Simulation summary

1. B2CaO6Si in R-3: GGA-PBEsol volume 9.4 Å³ per atom
2. ordered Ga0.75Al0.25Sb in Amm2: GGA-PBEsol volume 28.7 Å³ per atom
3. B2 ScZn: rev-vdW-DF2 volume 18.5 Å³ per atom [experimental value: volume 18.80 Å³/atom (diffraction)]
4. MgHg4STe4 in Imm2, -1% uniaxial strain along [001]: MACE-MPA-0 (machine-learned potential) volume 34.2 Å³ per atom
5. Ge2NbSc2Ti in P-4m2: LDA volume 17.7 Å³ per atom
6. IrRh5 in P4/mmm: GGA-PBEsol volume 13.6 Å³ per atom
7. InLaYZn in F-43m: PET-OMat-S (machine-learned potential) volume 27.2 Å³ per atom
8. CsLiMgTe2 in I-4m2: SCAN+rVV10 volume 33.3 Å³ per atom
9. AgPdY2 in P4/mmm, -1% (110) biaxial strain: optPBE-vdW volume 22.7 Å³ per atom
10. Ag8Cr in I4/mmm: GGA-PBEsol volume 16.5 Å³ per atom
11. Cd3Hg3S4Te2 in P3m1: OFR2 volume 28.2 Å³ per atom
12. Cl6CsLaNa2 in R3: HISS volume 31.3 Å³ per atom